DFT results

AlZnNO (Pca2_1, orthorhombic), arsenic on the nitrogen site (AsN), 1-in-8 replacement; r²SCAN+D3(BJ) (remark: doubtful: it includes the strain energy of another functional's geometry); substitution energy: 3.99 eV
Lu2SrO4 (I4_1/amd, tetragonal), nitrogen on the oxygen site (NO), 1-in-16 replacement; r2SCAN; computed widest gap near the Fermi level: 2.017 eV; computed gap between filled and empty levels: 1.168 eV
LiO (C2/m, monoclinic); AM05; volume: 9.2 Å³ per atom [experiment: LiO (P63/mmc): volume 8.47 Å³/atom (diffraction)]
(11-20) BaSbAsO6 surface (P312, trigonal), 10.3 Å slab; r2SCAN; mean distance to the nearest neighbour: 1.921 Å; distance between the film's outermost nuclei: 9.847 Å; shortest distance between two atoms: 1.648 Å
ZnTe (P42/mnm), (100) surface, 7.4 Å film; PBEsol; electron affinity: 4.22 eV [experiment: ZnTe (F-43m): electron affinity 3.5 eV (300 K)]
Zr8CN7 (P4/mmm, tetragonal), neutral nitrogen vacancy (VN) (site 2 of 4), supercell size: 32 atoms; rMS-RPBEl; density of states within about 0.4 eV of the Fermi level: 0.329 states/eV per atom
Ga8P5As3 (R3m), neutral P vacancy (site 4 of 5), 48-atom cell, from the pure elements; r²SCAN+D3(BJ); formation energy: 3.99 eV
Al6Mn (Cmcm, orthorhombic), germanium on the manganese site (GeMn), 1-in-6 replacement; PBEsol; substitution energy: 2.75 eV
BiF3 (Cmcm, orthorhombic); r²SCAN+D4+SOC (remark: doubtful: it includes the strain energy of another functional's geometry); formation energy: -2.48 eV per atom [experiment: BiF3 (cubic, Fm-3m): formation enthalpy -904 kJ/mol]
Y2TeSe (P4mm), neutral Se-on-Te antisite, 32-atom cell; r2SCAN; mean outward shift of the defect site's first shell of neighbours: -0.113 Å; largest shift of a host atom: 0.141 Å
PbCs2Te2 (C2/c, monoclinic); r2SCAN; computed widest gap near the Fermi level: 1.960 eV; computed gap between filled and empty levels: 1.960 eV
NiMoAs (P-62m, hexagonal); r2SCAN; formation energy: -0.21 eV per atom
SrCaPt8B2 (P-31m), neutral Pt-on-B antisite, 36-atom cell; HSE06; density of states within about 0.4 eV of the Fermi level: 0.380 states/eV per atom
LiC2HO2 (P-1, triclinic); PBEsol; volume: 9.7 Å³ per atom [experiment: volume 9.79 Å³/atom (120 K, diffraction)]
ZrTi3Mn2 (P4/mmm), Fe substituting for Mn, 1 in 8; HSE06; density of states within about 0.4 eV of the Fermi level: 0.574 states/eV per atom
CuAgCo2 (P3m1, trigonal); r2SCAN; lattice constant a: 2.619 Å; lattice constant c: 25.66 Å
Ga4Zn3Mg2 (Fmmm, orthorhombic), copper on the gallium site (CuGa), 1-in-16 replacement; r2SCAN; substitution energy: -0.18 eV
CuNi, (001)-cut slab, approximately 8 Å in thickness, {10-11}-oriented with respect to the parent hexagonal axes; r2SCAN; net magnetic moment: 0.19 μB per atom
(10-10) IrZrP surface (P-62m, hexagonal), 5.5 Å slab; HSE06 (remark: doubtful: it includes the strain energy of another functional's geometry); surface energy: 2.28 J/m²
(100) In3Ni7 surface (C2/m, monoclinic), 6.5 Å slab; PET-OMat-S (machine-learned potential); surface energy: 1.28 J/m²
rock-salt InAs (Fm-3m, cubic); PBEsol+D3(BJ); density of states within about 0.2 eV of the Fermi level: 0.575 states/eV per atom; mean Fermi velocity: 8.473 10⁵ m/s
TiIr2 (Cmmm), (010) surface, 5.9 Å film; PET-OMAD-S (machine-learned potential); surface energy: 2.97 J/m²
BaAg2GeSeS3 (Cm); r2SCAN; hole mass (harmonic mean over directions): 0.526 m_e
(010) ZnSe surface (Pmmn, orthorhombic), 6.1 Å slab; PBEsol; ionization potential: 5.72 eV [experiment: ZnSe (F-43m): ionisation energy 6.82 eV (vacuum-cleaved surface)]
Cu4Ag3Co (R3m, rhombohedral), zinc on the copper site (ZnCu) (next to 6 Ag and 6 Cu), 25% Zn doping; PBEsol; density of states within about 0.4 eV of the Fermi level: 0.509 states/eV per atom; spin polarisation near the Fermi level: -42.37 %; net spin moment of the cell: 1.606 μB; largest spin moment on one atom: 1.670 μB
In2S3 (Cm, monoclinic), neutral indium vacancy (VIn), supercell size: 35 atoms; r²SCAN+D4; net spin moment of the cell: 1 μB; largest spin moment on one atom: 0.381 μB
Al2Ni (I4/mmm, tetragonal), zinc on the aluminum site (ZnAl) (10-fold site), 1-in-20 replacement; r2SCAN; lattice constant a: 3.997 Å; lattice constant c: 11.19 Å; mean distance from the doped site to its 10 nearest neighbours: 2.682 Å; change in volume per atom: -0.028 %
(10-10) In2AuNi surface (P-3m1, trigonal), 3.6 Å slab; r2SCAN; work function: 4.06 eV
ordered Mg0.5Zn0.5MoN2 (P-3m1, trigonal), carbon on the nitrogen site (CN) (next to 3 Mg and 3 Mo), 1-in-16 replacement; HSE06; computed widest gap near the Fermi level: 0.688 eV; computed gap between filled and empty levels: 0.000 eV
Ni2Ge (P63/mmc); HSE06; density of states within about 0.4 eV of the Fermi level: 0.388 states/eV per atom
PtHfS2Se2 (P-3m1, trigonal), neutral platinum antisite on the sulfur site (PtS), 24-atom simulation cell, with respect to the elemental phases; r²SCAN+rVV10; formation energy: 2.17 eV
Ag4NaCl5 (I4/mmm, tetragonal); PET-MAD-S 1.6+D3(BJ) (machine-learned potential); shear modulus (Hill average): 7.37 GPa; Young's modulus (Hill average): 20.96 GPa; elastic constant C11: 55.62 GPa; elastic constant C12: 46.26 GPa; elastic constant C13: 30.92 GPa; elastic constant C33: 73.35 GPa